Calculated properties

According to mBEEF, TiNb₂VN₄ in Pmm2, No. 25 has a heat of formation of -1.3 eV per atom. At the DFT-LDA level, Sr2GeAl7 in P-4m2 shows a volume per atom of 21 Å3/atom. According to rVV10, Hf₂PtSe₆ in R3̄, No. 148 (fixed Hf₂ZrSe₆ cell) has a lowest zone-center optical phonon frequency (negative if imaginary) of 32.13 1/cm. At the DFT-LDA level, aluminum nitride in P6₃/mmc, No. 194 shows a volume per atom of 8 Å3/atom. Experiment gives AlN (P63mc) a volume of 10.43 Å³/atom (diffraction).